First-principles data

| crystal | symmetry | case | theory | remark | result | expt. |
|---|---|---|---|---|---|---|
| Cs2AgCuCl5 | P4/mmm | - | r2SCAN+rVV10 | - | maximum on-site magnetic moment 0.46 Bohr magnetons; saturation magnetization 0.00 T; absolute value of the spin polarization at EF 0.0 %; ferromagnetic stabilization energy relative to the lowest competing magnetic order -13 meV per magnetic atom | - |
| Cu2HgS2 | P21/c | - | r2SCAN meta-GGA | - | E_f -0.1 eV per atom | - |
| Sr4P3 | I-43d | - | r2SCAN meta-GGA | - | volume per atom 28 Å³/atom | - |
| Ta3O7F | Cmmm | - | r2SCAN meta-GGA | - | calculated Eg^dir 2.52 eV | - |
| AuNbS2 | P63/mmc | - | r2SCAN meta-GGA | - | calculated band gap Eg 0.0 eV | - |
| OsSbAs | P2/m | - | r2SCAN meta-GGA | - | shear modulus G 111 GPa; Young's modulus E 268 GPa | - |
| MgTi8H7 | P-3m1 | - | DFT (PBE) | - | volume per atom 10 Å³/atom | - |
| LuAu2 | I4/mmm | - | r2SCAN meta-GGA | - | magnetization M 0.0 μ_B/atom | - |
| NpFe4Al8 | I4/mmm | - | r2SCAN meta-GGA | - | maximum on-site magnetic moment 3.45 Bohr magnetons; saturation magnetization 0.22 T; absolute value of the spin polarization at EF 1 %; ferromagnetic stabilization energy relative to the lowest competing magnetic order -25 meV per magnetic atom | - |
| Na3PO4 | P-42_1c | - | r2SCAN meta-GGA | - | E_f -2.3 eV per atom | Na3PO4 (tetragonal, P-421c): formation enthalpy -1917 kJ/mol (298 K) |
| Sc2ClF5 | Cmmm | - | HSE06 hybrid DFT | - | calculated band gap Eg 6.1 eV | - |
| CsKTl2F6 | Fm-3m | - | r2SCAN meta-GGA | - | calculated band gap Eg 0.0 eV | - |
| Li2WO4 | R3 | - | DFT (PBE) | - | volume per atom 18 Å³/atom | Li2WO4 (C2/c): volume 10.36 Å³/atom (diffraction) |
| scheelite LuNbO4 | - | - | DFT (PBE) | - | mass density 7.50 g/cc; decomposition energy (negative if stable) -78 meV atom⁻¹; cohesive energy (E_coh) 7.06 eV per atom | - |
| Li2BeCl4 | I-42m | - | HSEsol | - | calculated Eg^dir 7.61 eV; mass density 1.84 g/cc | - |
| Fe2Be | I4/mcm | double counting: fixed, kelvin: 600 | PBEsol+DMFT at 600 K with a fixed double counting, paramagnetic | - | gap in the paramagnetic DMFT spectral function 0.0 eV; ratio of the DMFT effective mass to the band mass 2.9; Sommerfeld coefficient γ per formula unit from DMFT 43.1 mJ/(mol K²); maximum single-axis long-lived local moment of the paramagnetic phase from DMFT 1.3 Bohr magnetons; max. local √⟨m_z²⟩ (DMFT) 2.12 Bohr magnetons | - |
| Cd2TaO3(BO3) | Cmcm | - | r2SCAN meta-GGA | - | magnetization M 0.0 μ_B/atom | - |
| NaCoF4 | P2_1/c | - | r2SCAN+U | - | volume per atom 12 Å³/atom | - |
| Li2BaSb2 | I4/mmm | - | HSE06 hybrid DFT | - | calculated Eg^dir 0.83 eV | - |
| rhombohedral Sb2Te3 | - | - | HSE06 hybrid DFT | - | calculated band gap Eg 0.6 eV | band gap 0.3 eV (tetradymite, 298 K) |
| GaAl(BO3)2 | R-3 | - | HSE06 hybrid DFT | - | calculated band gap Eg 7.1 eV | - |
| GdAlWO6 | Pna2_1 | - | HSE06 hybrid DFT | - | calculated Eg^dir 5.01 eV; mass density 7.65 g/cc | - |
| NaLiBa2F6 | P21/c | compare: mixture | BEEF-vdW against the same mixture | relaxed again to a b axis 9% longer than its try's | BEEF-vdW energy relative to the mixture of competing phases 33 meV atom⁻¹ | - |
| Li2ZrS3 | C2/m | - | r2SCAN+D3 | - | volume per atom 18 Å³/atom | - |
| Zr8Fe3Sb | P422 | - | DFT (PBE) | - | maximum on-site magnetic moment 2.01 Bohr magnetons; saturation magnetization 0.00 T; absolute value of the spin polarization at EF 0.0 %; ferromagnetic stabilization energy relative to the lowest competing magnetic order -15 meV per magnetic atom | - |
| Ti4Nb2HgSb | Pmmm | - | r2SCAN meta-GGA | - | mass density 8.15 g/cc; decomposition energy (negative if stable) 51 meV atom⁻¹; cohesive energy (E_coh) 4.54 eV per atom; N(EF) 1.10 per eV per atom | - |
| N2O3 | P21/m | - | r2SCAN+D4 | - | volume per atom 15 Å³/atom | N2O3 (P212121): volume 14.18 Å³/atom (diffraction) |
| Na3Ni2(SO4)2F3 | Fmm2 | element: Na | r2SCAN meta-GGA | - | average sodium binding energy Eb 5.14 eV per atom; average voltage for full Na extraction 5.14 V; relative volume increase over the lattice with all sodium extracted 10.3 %; energy above competing phases after complete Na removal 170 meV atom⁻¹; gravimetric energy density as a cathode for Na-ion batteries 949 Wh/kg | - |
| CsNaPbTe2 | I-4m2 | - | r2SCAN meta-GGA | - | volume per atom 42 Å³/atom | - |
| ScInSe2 | R-3m | - | r2SCAN+rVV10 | - | volume per atom 25 Å³/atom | - |
| AgPbTe2 | R-3m | - | DFT (PBE) | - | E_f -0.2 eV per atom | - |
| CaZn3Mn4O12 | Im-3 | - | DFT (PBE) | - | mass density 5.51 g/cc; decomposition energy (negative if stable) 88 meV atom⁻¹; cohesive energy (E_coh) 4.62 eV per atom | - |